When HfSrSb2 (R-3m) is calculated with revTPSS, the calculated band gap is 0.0 eV.

When Hf2Ti3Ge4 (P21/c) is calculated with HISS, the calculated band gap is 0.0 eV.

When the (11-20) surface of MgZn2O3 (P-3m1) (6.0 Å film) is calculated with HISS, the calculated band gap is 3.0 eV. In the lab, MgZn2O3 (alloy, P63mc) shows a band gap of 3.99 eV (film, optical transmission).

We ran HSE12 on a PdTa2(010) slab (Fmmm) (12.8 Å thin film) and found that its calculated band gap is 0.0 eV.

We ran DFT-HSE06 on a slab model of the (100) surface of Ba2As (≈10 Å thick, Ba → La substitution at the outermost Ba sites) and found that its calculated band gap is 0.0 eV.

When Ti6O (Cmmm) is calculated with WC, the calculated band gap is 0.0 eV.

We ran LDA (VWN) on Cd2Pb3S5 (C2/m) and found that its calculated band gap is 0.7 eV.

We ran DFT-HSE06 on a CoGe(100) slab (Pnma) (5.4 Å thin film) and found that its calculated band gap is 0.0 eV. In experiments on bulk CoGe (P213), the band gap is 0 eV (metallic, no gap).

We ran HSE06+D3 on a 2D slab of TiZrHf2Se8 (P2) (1-layer) and found that its calculated band gap is 0.9 eV.

We ran DFT-PBEsol on an YB6(110) slab (Pm-3m) (11.5 Å thin film) and found that its calculated band gap is 0.0 eV.

We ran DFT-r2SCAN on Nb2PdSe3S3 (Cm) and found that its calculated band gap is 0.0 eV.

When a Pt5Co(010) slab (Cmmm) (5.8 Å thin film) is calculated with DFT-HSE06, the calculated band gap is 0.0 eV.

When a slab model of the (001) surface of CdCa2O3 (~10 Å thick ({110} of the parent cubic lattice), outermost Ca replaced by Mg) is calculated with DFT-HSE06, the calculated band gap is 2.3 eV.

When Ag2La4As4SO (Cm) is calculated with DFT-HSE06, the calculated band gap is 0.6 eV.

We ran DFT-HSE06 on a GaNi2La(10-10) slab (P6_3/mmc) (14.4 Å thin film) and found that its calculated band gap is 0.0 eV.

When Ni2SnSe3 (P-3m1) is calculated with GAM, the calculated band gap is 0.0 eV.

We ran HSE03 on a SnTa(001) slab (P2_13) (8.1 Å thin film) and found that its calculated band gap is 0.0 eV.

We ran DFT-r2SCAN on the (110) surface of Sc4Ni5Zn (P4/mmm) (8.8 Å film) and found that its calculated band gap is 0.0 eV.

When a CuAu3Mg2(010) slab (Cmmm) (6.7 Å thin film) is calculated with WC, the calculated band gap is 0.0 eV.

We ran DFT-HSE06 on the (110) surface of AgCu3 (Imma) (7.9 Å film) and found that its calculated band gap is 0.0 eV.

We ran DFT-HSE06 on Mg2Pb3GeSn2Se8 (C2/m) and found that its calculated band gap is 0.5 eV.

When an Au4Pd3Y(100) slab (Immm) (9.9 Å thin film) is calculated with DFT-HSE06, the calculated band gap is 0.0 eV.

When a RhNaRb2Cl6(10-10) slab (P-3m1) (12.0 Å thin film) is calculated with DFT-HSE06, the calculated band gap is 3.7 eV.

When Sn2Pb2Te3S (P4/mmm) is calculated with LDA (VWN), the calculated band gap is 0.0 eV.